First-principles data

With HSE06+D3(BJ), we obtain for CdI2-type vanadium ditelluride (shear strain of +4.5% between the [1-100] and [11-20] directions) (remark: without LO-TO splitting) a highest optical phonon frequency at Γ of 290 cm^-1.

Calculations on Pb2PtS2Se (C2/c) with PBEsol yield a ρ of 9.118 g/cm^3, an average nearest-neighbour interatomic distance of 2.607 Å, a lattice parameter a of 6.716 Å, a lattice parameter b of 13.23 Å, a c of 6.734 Å and a β angle of the conventional unit cell of 113.6 degrees.

Calculations on cadmium(II) sulfide (P3_221) (using the HgS cell parameters) with HSE06+D3(BJ) yield a calculated lowest direct band-gap energy E_dir of 1.750 eV. When unstrained CdS (P63mc) is measured, the band gap is 2.42 eV.

Calculations on Au2Pt (C2/m) ([100] axis strained uniaxially by -2.4%) with r2SCAN (remark: without LO-TO splitting) yield a highest optical phonon frequency at Γ of 162 cm^-1.

With PBEsol, we obtain for Sc3As2S (Immm) (-1% biaxial strain in the (100) plane) (remark: without LO-TO splitting) a highest optical phonon frequency at Γ of 298 cm^-1.

With vdW-DF2, we obtain for Pb2SnSSe2 (P-3m1) (-2% biaxial strain in the (10-10) plane) a strain energy per atom of 6.485 meV atom⁻¹ and an average of the two in-plane principal stresses (tension taken as positive) of -1.688 GPa.

Calculations on NaRbS4Ta2 (P-3m1) with PET-MAD-S 1.6 (machine-learned potential) yield a C44 of 42.21 GPa, a Poisson's ratio (Voigt–Reuss–Hill average) of 0.242, a polycrystalline longitudinal elastic wave velocity vl of 4.663 km/s, a polycrystalline shear wave velocity of 2.722 km/s and a Debye temperature from elastic wave velocities of 334.6 K.

With PET-OMat-S (machine-learned potential), we obtain for GaAl2PAs2 (I-4m2) (+2.4% biaxial strain in the (001) plane) an average volume per atom of 23.2 Å3/atom.

With HSE12s, we obtain for Sc2ZnAl3 (Pmm2) a calculated bandgap of 0.00 eV.

With r2SCAN+SOC, we obtain for double perovskite La2NaO6Ta an average volume per atom of 13.9 Å3/atom.

Calculations on AgIn2LiSe3Te (P1) with r2SCAN yield a CBM effective mass of 0.15 m_0.

With PBEsol, we obtain for Cs2F2H4K3Na (C2) (remark: doubtful) a hole effective mass (harmonic mean over directions) of 1.980 m_0.

With PET-OMat-S (machine-learned potential), we obtain for Al8CoCr2Fe (I4/mmm) (remark: not the ground state) a formation enthalpy of -0.23 eV atom⁻¹.

Calculations on Heusler Cu2InSc (Fm-3m) (+1% equibiaxial strain in (001)) with CHGNet 0.3.0 (machine-learned potential) yield an average volume per atom of 16.4 Å3/atom. Experimentally, unstrained Cu2InSc (Fm-3m) has a volume of 16.09 Å³/atom (diffraction).

With revTPSS, we obtain for GaAlN2 (P4/nmm) (+1.6% biaxial strain in the (001) plane) a strain energy per atom of 5.092 meV atom⁻¹ and an average of the two in-plane principal stresses (tension taken as positive) of 6.119 GPa.

With optPBE-vdW, we obtain for Si2WZr (P2_1/m) a near-Fermi-level density of states (DOS, window half-width ≈ 0.2 eV) of 0.417 states/eV per atom.

Calculations on ScIr2In (P4/mmm) with TPSS yield an average volume per atom of 16.6 Å3/atom.

With HSE06, we obtain for HfRhPtZn (I-4m2) a lowest ω_opt(Γ) (< 0 if imaginary) of 130.4 cm^-1.

With r2SCAN, we obtain for AuNi5Sn6 (R-3) (-2.25% biaxial (0001) strain at constant perpendicular cell length) a lowest ω_opt(Γ) (< 0 if imaginary) of 69.66 cm^-1.

Calculations on Al4GeO8 (C2/m) with rigid-ion Morse (force field) yield a lowest ω_opt(Γ) (< 0 if imaginary) of 175.7 cm^-1.

Calculations on In2N6Sc3Y (Amm2) with PBEsol yield a polycrystalline shear wave velocity of 4.443 km/s and a Debye temperature from elastic wave velocities of 636.8 K.

Calculations on C4HfTi4 (I4/m) with SCAN (remark: doubtful: it includes the strain energy of another functional's geometry) yield a formation enthalpy of -0.98 eV atom⁻¹.

With HSE06, we obtain for Ca4TiSiO8 (Cmmm) a formation enthalpy of -3.14 eV atom⁻¹.

With HSE06+D3, we obtain for CO3Sb (R-3m) a calculated lowest direct band-gap energy E_dir of 2.727 eV.

Calculations on TaCuZn2 (P4mm) with PBEsol yield an electrical resistivity at 300 K of 11.4 micro-ohm cm.

Calculations on Cl4Fr2INa3 (Cm) with r2SCAN (remark: doubtful) yield a hole effective mass (harmonic mean over directions) of 1.731 m_0.

Calculations on TaIrSn (F-43m) with evGW0@r2SCAN yield a calculated bandgap of 1.32 eV. In experiments on it, the optical gap is 2.4 eV (diffuse reflectance).

Calculations on Ag2SiSe3 (C2/c) with PBEsol (remark: doubtful: the gap is so narrow that the bands may be crossed or inverted) yield a calculated bandgap of 0.06 eV.

Calculations on Hg2S3Se3Zn4 (P3m1) ([0001] axis strained uniaxially by +1%) with PET-OMAD-S (machine-learned potential) yield an average volume per atom of 22.8 Å3/atom.

With r2SCAN, we obtain for magnesium aluminum oxide (Cmcm) (+2.25% strain along [100], no Poisson relaxation) an average nearest-neighbour interatomic distance of 1.911 Å, a minimum distance from O to its nearest neighbors of 1.840 Å and a longest O bond length in the first coordination shell of 2.027 Å.

With r2SCAN, we obtain for chalcopyrite CdSiAs2 (I-42d) (-1% biaxial strain in the (100) plane) a calculated bandgap of 1.14 eV. As measured, unstrained CdSiAs2 (chalcopyrite, I-42d) has a band gap of 1.55 eV.

With r2SCAN, we obtain for AgCa2InTe4 (I-42m) an average volume per atom of 39.2 Å3/atom.